Computed values

We ran HSE06 hybrid DFT on monoclinic Cs2Cd2O3 (C2/m) and found that its calculated Eg^dir is 2.37 eV.
We ran r2SCAN meta-GGA on thenardite (Na2SO4) (Fddd) and found that its calculated Eg^dir is 5.97 eV.
We ran HSE06 hybrid DFT on monoclinic KSbO2 (C2/c) and found that its calculated Eg^dir is 2.93 eV.
When rhombohedral K3VO4·3H2O (R3) is calculated with HSE06 hybrid DFT, the calculated Eg^dir is 5.49 eV.
We ran HSE06 hybrid DFT on tetragonal TaO(AsO4) (P4/n) and found that its calculated Eg^dir is 5.65 eV.
We ran HSE06 hybrid DFT on ZnTe and found that its calculated Eg^dir is 2.32 eV. In the lab, ZnTe (F-43m) shows a band gap of 2.25 eV (sphalerite, at Γ).
When tetragonal Li2BaSnS4 (I-42m) is calculated with HSE06 hybrid DFT, the calculated Eg^dir is 3.58 eV. When it is measured, the band gap is 3.07 eV (tetragonal).
We ran HSE06 hybrid DFT on orthorhombic SrSc2Se4 (Cmcm) and found that its calculated Eg^dir is 1.85 eV.
We ran r2SCAN meta-GGA on hexagonal BCl3 (P6_3/m) and found that its calculated Eg^dir is 5.44 eV.
When trigonal GaAlSeS2 (P-3m1) is calculated with HSE06 hybrid DFT, the calculated Eg^dir is 2.77 eV.
We ran HSE06 hybrid DFT on orthorhombic BaIn2O4 (Pnma) and found that its calculated Eg^dir is 3.56 eV. As measured, BaIn2O4 (monoclinic, P21/c) has a band gap of 2.8 eV (powder, diffuse reflectance).
When orthorhombic Sb2TeS2 (Pnma) is calculated with HSE06 hybrid DFT, the calculated Eg^dir is 1.08 eV.
When anti-CdCl2-type Cs2O is calculated with HSE06 hybrid DFT, the calculated Eg^dir is 2.92 eV. Experimentally, it has a smallest direct gap of 2.2 eV (powder, 4.2 K, optical absorption).
When AgGaSnS4 (I-4) is calculated with HSE06 hybrid DFT, the calculated Eg^dir is 2.51 eV.
When Cd2GeO4 (Pna21) is calculated with r2SCAN meta-GGA, the calculated Eg^dir is 1.43 eV.
We ran HSE06+D3 on triclinic AgBiP2S6 (P-1) and found that its calculated Eg^dir is 2.17 eV, its ρ is 4.58 g/cm^3 and its energy relative to competing phases is -17 meV per atom. Experimentally, AgBiP2S6 (P-1) has a band gap of 1.7 eV (powder, 295 K, diffuse reflectance).
When orthorhombic BiSb3Se6 (Pmn2_1) is calculated with HSE06 hybrid DFT, the calculated Eg^dir is 1.43 eV.
We ran HSE06 hybrid DFT on tetragonal Zn3BeTe4 (I-42m) and found that its calculated Eg^dir is 2.67 eV and its ρ is 5.46 g/cm^3.
We ran HSE06 hybrid DFT on trigonal LuCuS2 (P3m1) and found that its calculated Eg^dir is 3.13 eV.
When rhombohedral CdHfO3 (R3c) is calculated with HSE06 hybrid DFT, the calculated Eg^dir is 4.05 eV.
We ran r2SCAN meta-GGA on monoclinic RaPdP (P2_1/c) and found that its calculated Eg^dir is 0.55 eV.
When tetragonal TlAlSe2 (I4/mcm) is calculated with HSE06+D3, the calculated Eg^dir is 0.87 eV and the ρ is 6.55 g/cm^3.
We ran HSE06 hybrid DFT on monoclinic NaYO2 (C2/c) and found that its calculated Eg^dir is 5.97 eV.
We ran r2SCAN+rVV10 on monoclinic BiCuO2 (C2/c) and found that its calculated Eg^dir is 1.31 eV.